When the (1 0 0) AgZn2BO4 surface (I-42m) (film 9.5 angstroms in thickness) is calculated with HSE03, the ionization energy is 7.12 eV.

We ran SOGGA on the (0 0 1) BaWO4 surface (P21/m) (film 21.8 angstroms in thickness) (remark: doubtful: the result may owe much to the strain of another method's geometry) and found that its ionization energy is 5.79 eV.

We ran sX-LDA on arsenic replacing sulfur in a sheet of Ga2SeS (site fraction 1/8) (remark: doubtful) and found that its ionization energy is 6.27 eV.

When the (0 1 0) InGaPSb surface (Cm) (film 6.3 angstroms in thickness) is calculated with PBEsol+D3, the ionization energy is 4.94 eV.

We ran HSE06 hybrid DFT on the (1 0 1) Ga2Te5 surface (I4/m) (film 5.1 angstroms in thickness) and found that its ionization energy is 5.76 eV.

We ran DFT (PBEsol) on the (110) surface of rock-salt SrS (Fm-3m) (10.6 Å film) and found that its ionization energy is 4.03 eV.

When the (0 0 1) RbSrCl3 surface (Pnma) (film 7.6 angstroms in thickness) is calculated with DFT (PBEsol), the ionization energy is 6.66 eV.

When a sheet of Sn2PtSe6 (P-31m) (1 layer) is calculated with r²SCAN+rVV10+SOC, the ionization energy is 6.26 eV.

When the (1 0 0) Ca3HfZr2N6 surface (C2/m) (film 21.1 angstroms in thickness) is calculated with HSE06 hybrid DFT, the ionization energy is 3.79 eV.

When the (1 1 0) ZnO surface (I4/m) (film 5.8 angstroms in thickness) is calculated with r2SCAN meta-GGA, the ionization energy is 5.95 eV. Experiment gives ZnO (P63mc) an ionisation energy of 7.82 eV (photothreshold).

When the (1 0 0) Ba2CdB2O6 surface (C2/m) (film 12.7 angstroms in thickness) is calculated with HSE06 hybrid DFT, the ionization energy is 5.04 eV.

When the (001) surface of TiO2 (Pnma) (18.1 Å film) is calculated with DFT (PBEsol), the ionization energy is 6.65 eV. In the lab, TiO2 (P42/mnm) shows an ionisation energy of 7.36 eV (single crystal, (001) face, photoelectron spectroscopy).

When a slab cut parallel to the (100) plane of CaMgSb2 (thickness ≈ 9 Å, indexed as {100} in the underlying tetragonal cell, Zn substituted for the outermost Mg) is calculated with r2SCAN meta-GGA, the ionization energy is 4.29 eV.

When the (1 0 0) In4AlAs2Sb3 surface (Imm2) (film 4.4 angstroms in thickness) is calculated with HSE06 hybrid DFT, the ionization energy is 5.14 eV.

We ran OFR2 on the (110) surface of Ga2GeS (I-42d) (7.9 Å film) and found that its ionization energy is 4.91 eV.

We ran BEEF-vdW on the (11-20) surface of CdHg3ZnTe5 (R3m) (9.1 Å film) and found that its ionization energy is 5.29 eV.